PET-OMat-S (machine-learned potential) run on cubic MoGe in #198, at the lattice parameters of RuGe (remark: without LO-TO splitting) finished: ω_max(Γ) = 330 1/cm
B3PW91 run on tetragonal ordered In0.5Al0.5P in #115, biaxial ε∥ = +1%, (001) plane finished: calculated lowest direct bandgap = 2.753 eV [experimental value: In0.5Al0.5P (alloy, F-43m): smallest direct gap 2.61 eV (film, 6e+17 carriers per cm³, p-type cladding layer in laser structure, photoreflectance)]
GGA-PBE run on SnZrWSe6 in P3m1 finished: density of states within about 0.2 eV of the Fermi energy = 0.239 states/eV per atom
r2SCAN+rVV10 run on hexagonal zinc oxide in #186 finished: calculated lowest direct bandgap = 1.111 eV [experimental value: ZnO (adamantine, P63mc): band gap 3.3 eV (300 K)]
RPBE run on tetragonal ordered AlP0.5As0.5 in #115 (remark: without LO-TO splitting) finished: ω_max(Γ) = 397 1/cm
GW (G0W0 from PBE) run on trigonal Sc2AlN3 in #164 finished: calculated lowest direct bandgap = 2.889 eV
GGA-PBEsol run on trigonal GaAl2N3 in #156, biaxial ε∥ = +0.5%, (0001) plane finished: calculated bandgap = 2.89 eV [experimental value: GaAl2N3 (alloy, P63mc): band gap 4.87 eV (film, optical transmittance and reflectance)]
HSE06@PBE run on orthorhombic strontium zirconate in #74, biaxial ε∥ = -1.6%, (001) plane finished: calculated bandgap = 5.42 eV